{"compound": "Heusler Rh2CuSn", "space_group": "Fm-3m", "system": "+3.6% biaxial strain in the (001) plane, other dimensions held", "method": "MACE-MPA-0 (machine-learned potential)", "remark": "without LO-TO splitting", "highest zone-center phonon [cm-1]": 153}
{"compound": "WVC2", "space_group": "Pmm2", "system": "-4.5% biaxial strain in the (001) plane", "method": "PBEsol", "density of states within about 0.2 eV of the Fermi level [states/eV per atom]": 0.607, "mean Fermi velocity [10⁵ m/s]": 3.421, "energy relative to the unstrained cell [meV/atom]": 101.5, "mean in-plane stress, positive in tension [GPa]": -40.48}
{"compound": "ordered Cd0.5Hg0.5S", "space_group": "P-4m2", "method": "PBE+D3(BJ)", "theoretical band gap [eV]": 0.18}
{"compound": "SnO", "system": "isolated sheet, on the lattice of CdO", "method": "PBE", "electron affinity [eV]": 3.18}
{"compound": "ReMoSe4", "space_group": "P-6m2", "method": "PBE+D3(BJ)", "density of states within about 0.2 eV of the Fermi level [states/eV per atom]": 0.552}
{"compound": "GaInSbBr", "space_group": "P3m1", "method": "PBE", "remark": "doubtful: it includes the strain energy of another functional's geometry", "formation energy [eV/atom]": -0.17}
{"compound": "InBiTe3", "system": "isolated sheet", "method": "LDA", "remark": "doubtful", "electron affinity [eV]": 4.31}
{"compound": "AlLiS2", "space_group": "P3m1", "method": "PBE", "shear modulus (Hill average) [GPa]": 18.51, "Young's modulus (Hill average) [GPa]": 47.95, "elastic constant C11 [GPa]": 83.53, "elastic constant C12 [GPa]": 36.68, "elastic constant C13 [GPa]": 17.97}
{"compound": "HfZr2NbN4", "space_group": "R3m", "method": "PBEsol", "formation energy [eV/atom]": -1.79}
{"compound": "ordered HfSe0.75S1.25", "system": "isolated sheet, +1.2% biaxial strain in its plane", "method": "PBEsol", "ionization potential [eV]": 5.95}
{"compound": "PbAl2SrO6", "space_group": "R32", "method": "MACE-MPA-0 (machine-learned potential)", "lowest optical phonon at the zone centre (negative if imaginary) [cm⁻¹]": -141.0}
{"compound": "ordered Sr0.5Ca0.5SnO3", "space_group": "P4/mmm", "method": "rigid-ion Morse (force field)", "shear modulus (Hill average) [GPa]": 92.49, "Young's modulus (Hill average) [GPa]": 231.9, "elastic constant C11 [GPa]": 299.6, "elastic constant C12 [GPa]": 86.61, "elastic constant C13 [GPa]": 84.87, "elastic constant C33 [GPa]": 300.2}
{"compound": "ordered Al0.5Ga0.5N", "space_group": "R-3m", "method": "PBE", "bulk modulus [GPa]": 231}
{"compound": "TiWS2Te2", "space_group": "P-6m2", "system": "at 1 GPa", "method": "r²SCAN+rVV10", "lattice constant a [Å]": 3.310, "lattice constant c [Å]": 13.51, "density [g/cm³]": 7.136, "mean distance to the nearest neighbour [Å]": 2.596, "mean distance from the W site to its 6 nearest neighbours [Å]": 2.441}
{"compound": "Sc3Y2N5", "space_group": "I4/mmm", "method": "PET-OMAD-S (machine-learned potential)", "shear modulus (Hill average) [GPa]": 140.5, "Young's modulus (Hill average) [GPa]": 334.3, "elastic constant C11 [GPa]": 364.2, "elastic constant C12 [GPa]": 91.81, "elastic constant C13 [GPa]": 82.73, "elastic constant C33 [GPa]": 372.7}
{"compound": "Sn3Na", "space_group": "Pm-3m", "system": "+2.4% uniaxial strain along [001], other dimensions held", "method": "PBEsol", "remark": "without LO-TO splitting", "highest zone-center phonon [cm-1]": 168}
{"compound": "ZnSn2O3", "space_group": "Cmm2", "system": "at 6 GPa", "method": "r²SCAN+D3(BJ)", "remark": "doubtful: the gap is so narrow that the bands may be crossed or inverted", "theoretical band gap [eV]": 0.02}
{"compound": "Fe3OsB8", "space_group": "Amm2", "system": "on the lattice of OsRu3B8", "method": "LDA", "mean distance to the nearest neighbour [Å]": 1.919, "mean distance from the Fe site to its 8 nearest neighbours [Å]": 2.156}
{"compound": "Sr4HgCdGe2", "space_group": "R-3m", "system": "at 4 GPa", "method": "PET-MAD-S 1.6 (machine-learned potential)", "volume [Å³/atom]": 27.3}
{"compound": "ordered HgSe0.8Te0.2", "space_group": "I-4m2", "system": "-3% uniaxial strain along [001]", "method": "PBEsol", "theoretical band gap [eV]": 0.00}
{"compound": "ordered Zr0.5Ti0.5Si0.75Ge0.25", "space_group": "Pm", "method": "PW91", "remark": "doubtful: it includes the strain energy of another functional's geometry", "formation energy [eV/atom]": -0.76}
{"compound": "Mo2WNbS8", "space_group": "Pmm2", "method": "GFN1-xTB (tight binding)", "volume [Å³/atom]": 17.1}
{"compound": "SnGe5Se2Te4", "space_group": "Cm", "system": "+2% uniaxial strain along [001], other dimensions held", "method": "PBE", "remark": "doubtful", "electron effective mass [m_e]": 0.16}
{"compound": "alpha-LiH2N", "system": "-3% biaxial strain in the (110) plane", "method": "PBEsol", "lowest optical phonon at the zone centre (negative if imaginary) [cm⁻¹]": 95.46, "mean electronic relative permittivity": 2.869, "long-wavelength refractive index (mean over directions)": 1.694}
{"compound": "CuSbS2", "space_group": "Pnma", "method": "PET-OMAD-S+D3(BJ) (machine-learned potential)", "formation energy [eV/atom]": -0.37, "observed": "formation enthalpy -127 kJ/mol (at 298 K, by electromotive force measurements)"}
{"compound": "MoW2Si6", "space_group": "C2/m", "system": "+0.5% biaxial strain in the (010) plane", "method": "PBEsol", "theoretical band gap [eV]": 0.00}
{"compound": "ordered Hf0.5Zr0.25Ti0.25O2", "space_group": "R3m", "method": "r2SCAN", "lattice constant a [Å]": 3.555, "lattice constant c [Å]": 34.36, "density [g/cm³]": 8.267, "mean distance to the nearest neighbour [Å]": 2.131, "shortest distance from O to its first shell of neighbours [Å]": 2.019, "longest distance from O to its first shell of neighbours [Å]": 2.494}
{"compound": "K2CdF2Cl2", "space_group": "P4/mmm", "method": "SevenNet-l3i5+D3(BJ) (machine-learned potential)", "volume [Å³/atom]": 25.5}
{"compound": "SnAgLi2", "space_group": "Fm-3m", "method": "PET-MAD-S 1.6 (machine-learned potential)", "volume [Å³/atom]": 17.0, "observed": "volume 17.68 Å³/atom (diffraction)"}
{"compound": "3C-SiC", "space_group": "F-43m", "system": "+0.5% biaxial strain in the (001) plane", "method": "MACE-MPA-0 (machine-learned potential)", "remark": "without LO-TO splitting", "highest zone-center phonon [cm-1]": 740, "observed": "unstrained SiC (3C (zinc blende), F-43m): highest zone-centre phonon 797.5 cm⁻¹ (292 K, FTIR reflectance)"}
{"compound": "Pd3CoGe2", "space_group": "Amm2", "method": "PBEsol", "density of states within about 0.2 eV of the Fermi level [states/eV per atom]": 0.916, "spin polarisation near the Fermi level [%]": -51.52, "largest spin moment on one atom [μB]": 1.444}
{"compound": "ordered Sn0.25Ge0.625Si0.125", "space_group": "P3m1", "method": "LAK", "volume [Å³/atom]": 26.9}